1. powellite (calcium molybdate), Pb(Mo), sublattice concentration 1/8: DD-r2SCANH (remark: doubtful) theoretical largest spacing between adjacent energy levels near the Fermi level 1.885 eV [experiment: undoped CaMoO4 (tetragonal scheelite, I41/a): band gap 3.79 eV (powder, UV-vis diffuse reflectance)]
2. monoclinic Rb2Mn3S4 [C2/m], Mn(i)^0, 36-atom simulation cell: r2SCANh (remark: not the ground state; doubtful) theoretical largest spacing between adjacent energy levels near the Fermi level 0.706 eV